Computed values

VTi2HfO8 in Cmm2, #35 was studied in PET-OMat-S (machine-learned potential), where its volume equals 11.1 Å^3/atom. Measurements on HfOs (Pm-3m) find a volume of 16.99 Å³/atom (diffraction). HfOs in Pm-3m was studied in MACE-MPA-0 (machine-learned potential), where its volume equals 17.2 Å^3/atom. Within PBE+D4, Al3GaInP5 in Imm2, #44 is found to have a hole eff. mass (directional harmonic avg.) of 0.319 m0. Within DFT (PBEsol), Bi2Zn3S2Cl8 in C2/m, #12 is found to have a calculated E_gap of 2.62 eV.